DFT results

We ran PBEsol on MoPt2-type WPt2 (+3% biaxial strain in the (001) plane) (remark: without LO-TO splitting) and found that its top optical phonon is 192 cm⁻¹.
We ran HSE06 on gamma-Ge3N4 (remark: without LO-TO splitting) and found that its top optical phonon is 877 cm⁻¹. Measurements on Ge3N4 (Fd-3m) find a highest zone-centre phonon of 854 cm⁻¹ (polycrystal, Raman).
We ran LDA on CO2 [P4_2/mnm, tetragonal] (at 4 GPa) (remark: without LO-TO splitting) and found that its top optical phonon is 2397 cm⁻¹. When CO2 (alpha-CO2 (cubic), Pa-3) is measured, the highest zone-centre phonon is 2344 cm⁻¹ (film, 65 K, infrared transmission spectroscopy).
We ran PBEsol on NbV2Si [Ama2] (remark: without LO-TO splitting) and found that its top optical phonon is 336 cm⁻¹.
When Sr2ZrO3F2 [P4/nmm, tetragonal] is calculated with SevenNet-l3i5 (machine-learned potential) (remark: without LO-TO splitting), the top optical phonon is 711 cm⁻¹.
When RbYIn2F6 [R3, rhombohedral] is calculated with PBEsol (remark: without LO-TO splitting), the top optical phonon is 443 cm⁻¹.
When Li3H3N2 [Pm, monoclinic] is calculated with r²SCAN+D4 (remark: without LO-TO splitting), the top optical phonon is 3456 cm⁻¹.
When Hg8SeTe7 [P-42m, tetragonal] is calculated with r2SCAN (remark: without LO-TO splitting), the top optical phonon is 150 cm⁻¹.
When Zn3STe2 [Cmc2_1, orthorhombic] is calculated with PBEsol (remark: without LO-TO splitting), the top optical phonon is 301 cm⁻¹.
When BaAgSb [P-6m2, hexagonal] is calculated with PBEsol (remark: without LO-TO splitting), the top optical phonon is 158 cm⁻¹.
We ran HSE06 on SrCoS2O8 [C2/m, monoclinic] (remark: without LO-TO splitting) and found that its top optical phonon is 1258 cm⁻¹.
We ran PBEsol on Y2NBi [P4/nmm, tetragonal] (+2% biaxial strain in the (110) plane, other dimensions held) (remark: without LO-TO splitting) and found that its top optical phonon is 489 cm⁻¹.